AlNi$_2$Pd in P4/mmm, no. 123, under an applied pressure of 5 GPa by DFT (PBEsol) -> cell volume per atom 11.8 Å³/atom
SbSeY in I4/mmm, no. 139 by DFT (PBEsol) -> cell volume per atom 24.6 Å³/atom
ordered Cd$_{0.8}$Mg$_{0.2}$Se$_{0.4}$Te$_{0.6}$ in Imm2, no. 44 by DFT (r2SCAN) -> cell volume per atom 32.3 Å³/atom
ordered Mg$_{0.5}$Cd$_{0.5}$S in R3m, no. 160, under an applied pressure of 3 GPa by PET-MAD-S 1.6+D3(BJ) (machine-learned potential) -> cell volume per atom 22.6 Å³/atom
CoNi2Pt3Cu6 in C2/m by SevenNet-0 (machine-learned potential) -> cell volume per atom 12.9 Å³/atom
CCdZr$_3$ in Pm-3m, no. 221 by r2SCAN-L -> cell volume per atom 19.1 Å³/atom
cubic titanium trialuminide, +0.5% (001) biaxial strain by PET-MAD-S 1.6 (machine-learned potential) -> cell volume per atom 15.6 Å³/atom
ordered TcAs$_{1.5}$P$_{2.5}$ in P1, no. 1 by hybrid DFT (HSE06) -> cell volume per atom 16.9 Å³/atom
CoFeMn$_6$Ni$_4$ in I4/mmm, no. 139 by MEAM (force field) -> cell volume per atom 11.7 Å³/atom
Al$_2$GaP$_2$Sb in I-4m2, no. 119, under an applied pressure of 1 GPa by DFT (r2SCAN) -> cell volume per atom 22.9 Å³/atom
AgCd$_3$La$_2$ in P-6m2, no. 187, under an applied pressure of 1.5 GPa by DFT (r2SCAN) -> cell volume per atom 25.2 Å³/atom
Sr2Pt2Sn in Immm by rev-vdW-DF2 -> cell volume per atom 25.6 Å³/atom
Hf$_3$Se$_4$Te$_2$ in C2/m, no. 12 by optPBE-vdW -> cell volume per atom 28.5 Å³/atom
rock-salt ZrC in Fm-3m by HISS+SOC -> cell volume per atom 12.9 Å³/atom; vs experimental value: volume = 12.98 Å³/atom (298 K, diffraction)
CoNi in R-3m, no. 166 by DFT (LDA) -> cell volume per atom 10.0 Å³/atom
Ga2AlP3 in I-4m2, at 6 GPa by PET-OMat-S+D3(BJ) (machine-learned potential) -> cell volume per atom 19.0 Å³/atom